Simulation summary

Crystal; Space group; System; Method; Volume [Å³ per atom]; experiment
rock-salt PbSe; Fm-3m; at 4 GPa; r²SCAN; 27.6; PbSe (Fm-3m) at ambient pressure: volume 28.71 Å³/atom (diffraction)